| compound | symmetry | system | experiment | method | remark | result |
|---|---|---|---|---|---|---|
| AlTlIn2SbAs3 | Cm | - | - | MACE-MPA-0 (machine-learned potential) | - | modulus of rigidity (Hill average) 19.05 GPa; Hill-averaged Young's modulus 50.47 GPa |
| epsilon-TiH2 | I4/mmm | (001) biaxial strain, ε = -0.8% | unstrained TiH2 (phase not stated): band gap 0 eV (a metal, no gap) | PBEsol | - | calculated E_g 0.0 eV |
| HfCdO2Se | P4/mmm | - | - | LAK | - | calculated E_g 0.0 eV |
| SnZn2SiO6 | R3 | (0001) biaxial strain, ε = +1.2% | - | PBE | - | effective mass of electrons 0.23 m₀ |
| AsSbI6 | - | sheet | - | PET-OMat-S (machine-learned potential) | without LO-TO splitting | ω_max(Γ) 183 cm^-1 |
| indium gallium arsenide In2GaAs3 | I-4m2 | (001) biaxial strain, ε = -2.4% | - | LDA | - | atomic volume 25 A^3/atom |
| titanium chromium carbide TiCrC2 | R-3m | (11-20) biaxial strain, ε = +1.6% | - | SevenNet-l3i5 (machine-learned potential) | - | energy relative to the unstrained structure 6.094 meV atom⁻¹; average in-plane stress (tensile positive) 6.524 GPa |
| tungsten molybdenum oxide WMoO6 | P4/mmm | - | - | LDA | doubtful | D(E) averaged from about 0.2 eV below to about 0.2 eV above E_F 0.103 states/eV per atom |
| MgZnSn2O6 | R3 | - | - | MACE-MPA-0 (machine-learned potential) | - | wavenumber of the lowest-lying optical phonon at the Brillouin zone centre (negative if imaginary) 113.3 cm^-1 |
| CrNiAs | P-62m | +6.75% shear strain between [11-20] and [1-100] | CrNiAs (P-62m): net moment 0.37 μB/atom (at 4.2 K, from magnetisation, by an Arrott plot, on a polycrystal) | PBEsol | - | net magnetic moment μ 0.9 Bohr magnetons per atom |
| potassium lithium bismuth oxide KLiBi2O6 | R32 | uniaxial [1-100] strain of -1% | - | PBEsol | - | unit cell dimension a 5.705 Å; c-axis lattice parameter 14.31 Å; mass density 6.874 g/cm³; mean NN distance 2.147 Å; distance from bismuth to the closest atom in its first coordination shell 2.085 Å; d_max from Bi to its first coordination shell 2.150 Å |
| NbWS3Te | P3m1 | -1.6% biaxial strain in the (0001) plane | - | PBE+D3(BJ) | - | ε_⊥ (normal to the (0001) plane) 0.453 % |
| MoTiSe2Te2 | Pm | under 0.5 GPa pressure | - | LDA | - | D(E) averaged from about 0.4 eV below to about 0.4 eV above E_F 0.619 states/eV per atom |
| lanthanum yttrium sulfide LaYS3 | P3m1 | +1% strain along the [11-20] axis, no transverse cell relaxation | - | PBEsol | - | energy relative to the unstrained structure 0.720 meV atom⁻¹; uniaxial stress (tension positive) 1.010 GPa |
| zirconium titanium tin sulfide ZrTiSn2S8 | C2/m | (001) biaxial strain, ε = -1.2% | - | PBEsol | - | atomic volume 22 A^3/atom |
| intermetallic Ru7Rh3 | P3m1 | (10-10) biaxial strain, ε = +2% | - | PBE | - | calculated E_g 0.0 eV |
| zirconium sulfide ZrS | P4/nmm | (001) biaxial strain, ε = -2.25% | - | LDA | doubtful | energy relative to the unstrained structure 18.99 meV atom⁻¹; average in-plane stress (tensile positive) -5.474 GPa |
| Al3P2As | P3m1 | - | - | PET-OMAD-S (machine-learned potential) | - | modulus of rigidity (Hill average) 39.93 GPa; Hill-averaged Young's modulus 102.3 GPa; C11 140.0 GPa; C12 52.58 GPa; C13 42.41 GPa; C33 147.5 GPa |
| hafnium tantalum carbide HfTaC2 | R-3m | - | - | PBE | - | atomic volume 12 A^3/atom |
| potassium lanthanum tungsten oxide KLaWO4 | I4mm | - | - | MACE-MPA-0 (machine-learned potential) | - | atomic volume 15 A^3/atom |
| FeNi2 | Cmmm | +1.5% biaxial strain in the (100) plane | unstrained FeNi2 (alloy, Fm-3m): saturation moment per atom 1.444 μB (2 K, SQUID) | RPBE | - | net magnetic moment μ 1.4 Bohr magnetons per atom |
| GeBiSbTe4 | C2/m | - | - | r2SCAN | - | distance from germanium to the closest atom in its first coordination shell 2.943 Å; d_max from Ge to its first coordination shell 2.995 Å |
| CdMgNF | P3m1 | under 3 GPa pressure | - | MACE-MPA-0 (machine-learned potential) | - | wavenumber of the lowest-lying optical phonon at the Brillouin zone centre (negative if imaginary) 67.40 cm^-1 |
| fluorite-type CoSi2 | Fm-3m | - | Young's modulus 160 GPa, C11 225 GPa (single crystal, 298 K, ultrasonic), C12 138 GPa (single crystal, 298 K, ultrasonic) | PBE | - | D(E) averaged from about 0.2 eV below to about 0.2 eV above E_F 0.350 states/eV per atom; mean Fermi velocity ⟨v_F⟩ 7.389 10⁵ m/s; modulus of rigidity (Hill average) 66.01 GPa; Hill-averaged Young's modulus 176.4 GPa; C11 238.0 GPa; C12 149.6 GPa |
| TiTa | R-3m | - | - | PBE | doubtful: it includes the strain energy of another functional's geometry | formation energy 0.2 eV atom⁻¹ |
| TaSiCSn | Pmm2 | under 7.5 GPa pressure | - | PBE | - | atomic volume 16 A^3/atom |
| bismuth sulfide BiS2 | C2/m | (001) biaxial strain, ε = +2% | - | PBE+D3(BJ) | - | d_max from S to its first coordination shell 2.852 Å; ε_⊥ (normal to the (001) plane) -1.325 % |
| La4O4SSe | P2/m | (001) biaxial strain, ε = +3.6% | - | PBEsol | doubtful | effective mass of electrons 0.84 m₀ |
| indium aluminum antimonide In5AlSb6 | P3m1 | - | - | PBEsol | - | wavenumber of the lowest-lying optical phonon at the Brillouin zone centre (negative if imaginary) 22.58 cm^-1 |
| indium aluminum nitride InAl3N4 | Cm | - | - | PBEsol | - | atomic volume 12 A^3/atom |
| Ga4As3Sb | Cm | (001) biaxial strain, ε = +0.5% | - | PBEsol | - | unit cell dimension a 13.61 Å; lattice parameter b 4.109 Å; c-axis lattice parameter 7.056 Å; mass density 5.352 g/cm³; mean NN distance 2.474 Å; distance from arsenic to the closest atom in its first coordination shell 2.433 Å |
| intermetallic TiCu | R-3m | - | TiCu (P4/mmm): volume 14.08 Å³/atom (diffraction) | EAM (force field) | doubtful: it relaxed to a cell whose proportions differ from the given one's by over 8% | atomic volume 15 A^3/atom |